Simulation summary

DFT-PBEsol predicts that monoclinic ordered SnS0.25Se0.25Te0.5 (space group C2/m, no. 12) has a calculated bandgap of 0.00 eV.

rSCAN predicts that FeSi-type RuSi (space group P213) (+1.5% biaxial strain in the (111) plane) has a calculated bandgap of 0.26 eV. Experiment gives unstrained RuSi (P213) a band gap of 0.31 eV (activated resistivity).

TASK predicts that rhombohedral GeBi2Te4 (space group R-3m, no. 166) (-1.2% axial strain in the [11-20] direction) has a calculated bandgap of 1.07 eV. Experiment gives unstrained GeBi2Te4 (R-3m) a band gap of 0.23 eV.

HISS+SOC gives tetragonal ordered Cd0.25Hg0.75Te (space group I-42m, no. 121) (biaxially strained by +1% in the (100) plane) a calculated bandgap of 0.29 eV.